DFT results

DFT (r2SCAN) predicts that Ca3Ni2 in I4/mmm, No. 139 has a mean atomic volume of 26.8 Å³ per atom.

DFT (r2SCAN) predicts that S5Sc4 in I4/m, No. 87 has a mean atomic volume of 19.3 Å³ per atom.

hybrid DFT (HSE06) predicts that LiO9ReV2 in P4/n, No. 85 has a mean atomic volume of 17.1 Å³ per atom.

As measured, AuPb2 (I4/mcm) has a volume of 25.13 Å³/atom (diffraction). DFT (r2SCAN) predicts that AuPb2 in Fm-3m, No. 225 has a mean atomic volume of 28.3 Å³ per atom.

Measurements on Au6K4S5 (P-62c) find a volume of 26.39 Å³/atom (diffraction). DFT-PBEsol predicts that Au6K4S5 in P-62c, No. 190 has a mean atomic volume of 25.9 Å³ per atom.

DFT-PBE predicts that HgSi2O4 in Imma has a mean atomic volume of 16.8 Å³ per atom.

DFT (r2SCAN) predicts that AsAu2Ba2Si in P-6m2, No. 187 has a mean atomic volume of 27.5 Å³ per atom.

DFT (r2SCAN) predicts that C3La12Sn4 in Im-3m, No. 229 has a mean atomic volume of 29.6 Å³ per atom.

DFT (r2SCAN) gives Li2P3Zr2 in R-3m, No. 166 a mean atomic volume of 17.4 Å³ per atom.

r²SCAN+rVV10 predicts that LiSrBi2Br in P4/nmm has a mean atomic volume of 37.0 Å³ per atom.

DFT (r2SCAN) gives Li9Y in P4/nmm, No. 129 a mean atomic volume of 22.3 Å³ per atom.

DFT (r2SCAN) gives LiBH4 (lithium borohydride) in F-43m, No. 216 a mean atomic volume of 7.8 Å³ per atom.

As measured, InCl (P213) has a volume of 29.56 Å³/atom (diffraction). r²SCAN+rVV10 gives InCl in P4/nmm a mean atomic volume of 29.2 Å³ per atom.

DFT-PBEsol predicts that BiO3Sb in Pna2_1, No. 33 has a mean atomic volume of 17.1 Å³ per atom.

DFT (r2SCAN) gives N3SZr4 in P6_3/mmc, No. 194 a mean atomic volume of 13.4 Å³ per atom.

r²SCAN+rVV10 predicts that BiPb2Te4Tl in C2/m, No. 12 has a mean atomic volume of 34.7 Å³ per atom.